strontium copper titanium sulfide (SrCu2TiS4) (space group P3_121, No. 152); HSE; volume per atom: 21.4 Å³/atom
cobalt aluminum oxide (CoAlO3) (space group R-3, No. 148), nonmagnetic calculation; r²SCAN; volume per atom: 8.5 Å³/atom
Fe2Be (space group I4/mcm); r²SCAN; volume per atom: 10.2 Å³/atom
Cs2MgGeTe4 (space group Fddd, No. 70); r2SCAN+rVV10; volume per atom: 41.8 Å³/atom
SiS2 (space group P-3c1, No. 165); r2SCAN+D4; volume per atom: 19.1 Å³/atom [observed: SiS2 (I-42d): volume = 21.34 Å³/atom (diffraction)]
lithium magnesium aluminum fluoride (LiMg2AlF8) (space group P-42_1m, No. 113); r²SCAN; volume per atom: 10.3 Å³/atom
GaGeH3CO3 (space group P-1, No. 2); r2SCAN+D4; volume per atom: 12.4 Å³/atom
CsBa2Sr2Ca2H5S4 (space group I4/mmm); r²SCAN; volume per atom: 23.6 Å³/atom
GeTa2O6 (space group C2/c, No. 15); r2SCAN+rVV10; volume per atom: 12.4 Å³/atom
LaYPd2As2O2 (space group P4mm); r²SCAN; volume per atom: 17.7 Å³/atom
indium gallium arsenide (InGaAs2) (space group Pca2_1, No. 29); r2SCAN+rVV10; volume per atom: 25.1 Å³/atom
Na3HI2 (space group C2/c, No. 15); r2SCAN+rVV10; volume per atom: 27.1 Å³/atom
Fe15Al32 intermetallic (space group P4/mmm, No. 123); r²SCAN; volume per atom: 12.9 Å³/atom
hafnium molybdenum carbide (Hf3Mo6C8) (space group P-31m, No. 162); r²SCAN; volume per atom: 11.5 Å³/atom
scandium nickel boride (Sc3Ni5B2) (space group P4/mbm, No. 127); r²SCAN; volume per atom: 12.3 Å³/atom
Co6Pt18BP3 (space group Pmmm, No. 47); r²SCAN; volume per atom: 14.4 Å³/atom
Ni2NbSn intermetallic (space group Fm-3m, No. 225); r2SCAN+rVV10; volume per atom: 14.4 Å³/atom [observed: volume = 14.58 Å³/atom (diffraction)]
zinc manganese nitride (ZnMn2N3) (space group R3m, No. 160); r²SCAN; volume per atom: 9.7 Å³/atom
Sc2Mo6N9 (space group P63/mcm); r²SCAN; volume per atom: 10.5 Å³/atom
rubidium lanthanum iridium oxide (Rb3LaIrO6) (space group R-3c, No. 167); r²SCAN; volume per atom: 18.6 Å³/atom
Li2BiTaO6 (space group R3); r2SCAN+rVV10; volume per atom: 10.9 Å³/atom
potassium silver tin selenide (K3AgSn3Se8) (space group P4/nbm, No. 125); r2SCAN+rVV10; volume per atom: 29.2 Å³/atom
PON (space group I2_12_12_1, No. 24); r²SCAN; volume per atom: 12.4 Å³/atom
lead titanium tungsten nitride (Pb2Ti12W6N21) (space group P-3, No. 147); r²SCAN; volume per atom: 11.4 Å³/atom
Ti3N2Cl2 (space group R-3m, No. 166); r²SCAN; volume per atom: 13.9 Å³/atom
wadeite-type K2HfSi3O9; r²SCAN; volume per atom: 14.1 Å³/atom
yttrium indium oxide (Y3InO6) (space group R-3, No. 148); r²SCAN; volume per atom: 14.5 Å³/atom
Ta36AuSi17C18 (space group R3m); r²SCAN; volume per atom: 13.8 Å³/atom
mercury scandium oxide (HgScO2) (space group C2/m, No. 12); HSE; volume per atom: 16.3 Å³/atom
Ag (space group Fm-3m, No. 225); r²SCAN; volume per atom: 17.3 Å³/atom [observed: volume = 17.06 Å³/atom (diffraction)]
Ag32O16N15S8Cl (space group P1, No. 1); r2SCANh; volume per atom: 15.4 Å³/atom
Sr5Bi2O2 (space group P4/mmm); r²SCAN; volume per atom: 28.9 Å³/atom